Compound; Space group; Case; Functional; Remark; Result; experimental value
monoclinic Rb3FeO3; No. 12; -; r2SCAN; -; V/N 20 Å^3/atom; -
monoclinic Hg3SnF6; No. 12; -; r2SCAN; -; net spin moment 0.0 μB per atom; -
tetragonal Rb2SiBrF5; No. 107; -; DD-r2SCANH with spin-orbit coupling; -; calculated bandgap energy 8.7 eV; -
orthorhombic TiMo2C2; No. 60; -; r2SCAN; -; bulk modulus B0 263 GPa; -
orthorhombic Be3BC; No. 63; spin-unpolarized; r2SCAN; -; enthalpy of formation -0.1 eV atom⁻¹; -
Rb2Li2GeO4; P-1; -; r2SCAN; -; calculated bandgap energy 4.3 eV; -
cubic LaMn3Ti4O12; No. 204; -; r2SCAN; the magnetic order is undecided; "spontaneous magnetization 0.27 T; absolute DOS spin polarization at EF 3 %; energy gain of the FM state over the most stable alternative spin configuration -5 meV per magnetic atom"; -
triclinic VOIBr6; No. 2; -; r2SCAN+D4; -; "density 4.01 g/cm3; formation energy with respect to competing phases 49 meV per atom"; -
VTcCl6; P31c; -; r2SCAN+rVV10; -; "largest local moment 2.02 μ_B; spontaneous magnetization 0.00 T; energy gain of the FM state over the most stable alternative spin configuration -95 meV per magnetic atom"; -
BaLaCuTe3; Cmcm; -; HSEsol; -; V/N 33 Å^3/atom; BaLaCuTe3 (Pnma): volume 32.60 Å³/atom (diffraction)
TiNb3Ru4; Im-3m; -; PBE; -; enthalpy of formation -0.3 eV atom⁻¹; -
orthorhombic Ca2Si; No. 62; -; HSE06; -; calculated minimum vertical gap between the valence and conduction bands 0.67 eV; band gap 0.9 eV (298 K, from conductivity slope or optical absorption edge, not stated which)
Na4TlI3Br2; C2/m; -; r2SCAN; -; r2SCAN electronic dielectric constant 3.56; -
tetragonal BaCu2O3; No. 141; -; r2SCAN; -; "density 6.02 g/cm3; formation energy with respect to competing phases 40 meV per atom; atomization energy per atom 4.52 eV atom⁻¹"; -
tetragonal Sr5Ni2Sn; No. 140; -; r2SCAN; the magnetic order is undecided; "largest local moment 0.16 μ_B; spontaneous magnetization 0.00 T; absolute DOS spin polarization at EF 0.0 %; energy gain of the FM state over the most stable alternative spin configuration -1 meV per magnetic atom"; -
CsRbCl2; P4/mmm; -; r2SCAN+rVV10; -; "lowest optical phonon frequency at Γ 51 cm⁻¹; top of the phonon spectrum at Γ with the LO–TO correction applied 173 cm⁻¹"; -
LiGaGeSe4; I-4; -; r2SCAN+rVV10; -; enthalpy of formation -0.7 eV atom⁻¹; -
orthorhombic CsNaSnSe3; No. 63; gap: HSE06, wavelength: 589, thickness: 500; r2SCAN+rVV10 with independent particles and HSE06's gap, at long wavelengths; -; "independent-particle refractive index in the long-wavelength limit 2.23; static birefringence Δn (IPA) 0.043"; -
trigonal Zr2N2Se; No. 164; -; r2SCAN; -; "density 6.26 g/cm3; formation energy with respect to competing phases 13 meV per atom; atomization energy per atom 6.58 eV atom⁻¹"; -
DySCl; R-3m; -; PBE; -; enthalpy of formation -2.1 eV atom⁻¹; -
K4AgF5; Immm; -; HSE06; -; V/N 18 Å^3/atom; -
CsCa2Au2; I4/mmm; -; PBE; -; V/N 34 Å^3/atom; -
otavite (CdCO3); No. 167; -; r2SCAN; -; enthalpy of formation -1.5 eV atom⁻¹; formation enthalpy -750.6 kJ/mol (otavite, 298 K)
hexagonal Gd2Pb; No. 194; -; PBE; -; "density 9.74 g/cm3; formation energy with respect to competing phases 27 meV per atom; atomization energy per atom 3.90 eV atom⁻¹; total DOS at the Fermi energy 1.00 per eV per atom"; -
monoclinic LiSc4Sn4; No. 14; -; PBE; -; net spin moment 0.0 μB per atom; -
monoclinic MnRe2O8; No. 8; -; r2SCAN+U; -; net spin moment 0.0 μB per atom; -
Cu2Al3SbTe4; I-4m2; -; r2SCAN; -; "density 5.02 g/cm3; formation energy with respect to competing phases 22 meV per atom; atomization energy per atom 3.40 eV atom⁻¹"; -
rhombohedral La2NiRuO6; No. 148; -; r2SCAN+U; -; "density 7.25 g/cm3; formation energy with respect to competing phases 9 meV per atom"; -
orthorhombic Rb(ClO4)Ne; No. 63; -; HSE06; -; calculated minimum vertical gap between the valence and conduction bands 7.54 eV; -
Cs2CuFeO4; I-4; -; r2SCAN+U; -; "largest local moment 3.39 μ_B; spontaneous magnetization 0.24 T; absolute DOS spin polarization at EF 100 %; energy gain of the FM state over the most stable alternative spin configuration 73 meV per magnetic atom"; -
cubic CoScTe; No. 216; -; r2SCAN+rVV10; -; net spin moment 0.0 μB per atom; -
orthorhombic Li4CrF6; No. 65; -; r2SCAN+U; -; V/N 10 Å^3/atom; -